Computed values

* body-centered cubic V: revTPSS compressional wave velocity vp 6.16 km/s, transverse elastic wave velocity 2.33 km/s, Debye temperature TD 328 K; vs experimental value: longitudinal speed of sound 6023 m/s (293 K), transverse speed of sound 2.78 km/s (polycrystal, 295 K, ultrasonic interferometry), Debye temperature 380 K (low-temperature value)
* DyCuGe (P63mc, No. 186): vdW-DF-cx compressional wave velocity vp 4.50 km/s, transverse elastic wave velocity 2.64 km/s, Debye temperature TD 328 K
* hcp Zn (P63/mmc): r2SCAN+D4 compressional wave velocity vp 4.39 km/s, transverse elastic wave velocity 2.47 km/s, Debye temperature TD 331 K; vs experimental value: longitudinal speed of sound 4.21 km/s (rolled), transverse speed of sound 2.41 km/s (polycrystal, 293 K), Debye temperature 329 K (compiled low-temperature limit)
* TlGaTe2 (I4/mcm): revTPSS compressional wave velocity vp 2.61 km/s, transverse elastic wave velocity 1.55 km/s, Debye temperature TD 163 K; vs experimental value: Debye temperature 155 K (TlSe type)
* K4Si23 (Pm-3n, No. 223): DFT-r2SCAN compressional wave velocity vp 8.10 km/s, transverse elastic wave velocity 4.95 km/s, Debye temperature TD 597 K; vs experimental value: Debye temperature 577 K (type-I clathrate)
* Ag (Fm-3m): vdW-DF3-opt2 compressional wave velocity vp 3.76 km/s, transverse elastic wave velocity 1.72 km/s, Debye temperature TD 221 K; vs experimental value: longitudinal speed of sound 3640 m/s (fcc, 293 K), transverse speed of sound 1610 m/s (298 K), Debye temperature 225 K (compiled low-temperature limit)
* Heusler Ni2ZrSn: r2SCAN+D4 compressional wave velocity vp 5.18 km/s, transverse elastic wave velocity 2.50 km/s, Debye temperature TD 334 K; vs experimental value: Debye temperature 318 K (calorimetric, low-temperature specific heat)
* B6P (R-3m, No. 166): revPBE+D3 compressional wave velocity vp 13.3 km/s, transverse elastic wave velocity 8.62 km/s, Debye temperature TD 1379 K; vs experimental value: Debye temperature 1160 K (boron carbide type, from elastic constants, sound velocities)
* orthorhombic I (Cmce): vdW-DF2 compressional wave velocity vp 2.05 km/s, transverse elastic wave velocity 1.15 km/s, Debye temperature TD 93.0 K; vs experimental value: Debye temperature 105 K (from measurements near half the Debye temperature)
* zincblende InAs (F-43m, No. 216): LAK compressional wave velocity vp 4.16 km/s, transverse elastic wave velocity 2.35 km/s, Debye temperature TD 249 K; vs experimental value: longitudinal speed of sound 4.28 km/s, transverse speed of sound 2.35 km/s, Debye temperature 249 K (sphalerite, 0 K)
* alpha-Co (P63/mmc, No. 194): rVV10 compressional wave velocity vp 6.32 km/s, transverse elastic wave velocity 3.42 km/s, Debye temperature TD 509 K; vs experimental value: longitudinal speed of sound 5.73 km/s (298 K), transverse speed of sound 3000 m/s, Debye temperature 445 K (compiled low-temperature limit)
* KAl3(SO4)2(OH)6 (R-3m): BLYP compressional wave velocity vp 6.13 km/s, transverse elastic wave velocity 3.86 km/s, Debye temperature TD 563 K
* marcasite-type RuSb2: rev-vdW-DF2 compressional wave velocity vp 5.06 km/s, transverse elastic wave velocity 3.01 km/s, Debye temperature TD 352 K; vs experimental value: Debye temperature 359 K (single crystal, calorimetric, specific heat)
* Yb (Fm-3m, No. 225): r2SCAN+D4 compressional wave velocity vp 2.11 km/s, transverse elastic wave velocity 1.18 km/s, Debye temperature TD 106 K; vs experimental value: Yb (fcc, Fm-3m): longitudinal speed of sound 1820 m/s; Yb (phase not stated): Debye temperature 118 K (low-temperature limit)
* L12 TiRh3: r2SCAN+D4 compressional wave velocity vp 6.49 km/s, transverse elastic wave velocity 3.66 km/s, Debye temperature TD 501 K; vs experimental value: Debye temperature 526 K (calorimetric)
* NaCl-type NaBr: vdW-DF-cx compressional wave velocity vp 3.42 km/s, transverse elastic wave velocity 1.99 km/s, Debye temperature TD 217 K; vs experimental value: longitudinal speed of sound 3.33 km/s (298 K), transverse speed of sound 1.912 km/s (NaCl structure, polycrystal, derived from elastic constants and density, VRH average), Debye temperature 225 K (from elastic constants at 4.2 K)